DFT results

| Compound | Symmetry | Case | Theory | Mean atomic volume [Å³ per atom] | measured |
|---|---|---|---|---|---|
| BaMnPAs | I4/mmm | +1.6% biaxial strain in the (110) plane | DFT (PBEsol) | 22.7 | - |
| BaSrTi2O6 | I4mm | +1.5% uniaxial strain along [100] | rigid-ion Morse (force field) | 12.6 | - |
| Al5PAs4 | Cm | - | GFN1-xTB (tight binding) | 21.6 | - |
| YbMn2Sb2 | P-3m1 | -1% biaxial strain in the (0001) plane | r2SCAN+rVV10 | 25.3 | unstrained YbMn2Sb2 (P-3m1): volume 26.35 Å³/atom (diffraction) |
| Li$_{16}$TaNbP$_{8}$O | R3 | biaxially strained by +1.5% in the (0001) plane | PET-OMat-S (machine-learned potential) | 16.4 | - |
| SiO2 | P6222 | -1.5% biaxial strain in the (10-10) plane | MACE-MPA-0 (machine-learned potential) | 13.8 | unstrained SiO2 (P6222): volume 13.23 Å³/atom (diffraction) |
| rhombohedral perovskite BiAlO$_{3}$ | - | - | DFT (PBE) | 11.5 | - |
| ordered Mg$_{0.5}$Zn$_{0.5}$O | P$\bar{4}$m2 | pressurized to 15 GPa | DFT-LDA | 10.0 | - |
| NiCo$_{2}$S$_{4}$ | Fd$\bar{3}$m | -3% [001] uniaxial strain | PET-OMat-S (machine-learned potential) | 14.4 | - |
| BiTe | Fm$\bar{3}$m | - | PET-OMAD-S (machine-learned potential) | 32.6 | volume 33.85 Å³/atom (diffraction) |
| GaSc$_{2}$B$_{3}$Sb$_{6}$ | P3m1 | - | DFT (PBEsol) | 22.3 | - |
| GeSi4 | Cm | +1% biaxial strain in the (100) plane | DFT (PBE) | 21.4 | - |
| ordered Al$_{0.5}$Ga$_{0.5}$Sb | P3m1 | - | RPBE | 31.0 | - |
| Ti$_{2}$Si$_{3}$C$_{5}$ | R3m | biaxially strained by -2.4% in the (0001) plane | PET-OMat-S (machine-learned potential) | 11.2 | - |
| GaAl$_{2}$N$_{3}$ | Cm | - | PET-OMat-S (machine-learned potential) | 11.0 | - |
| V2Se8I | I422 | -1.5% uniaxial strain along [110] | PET-MAD-S 1.6 (machine-learned potential) | 26.7 | - |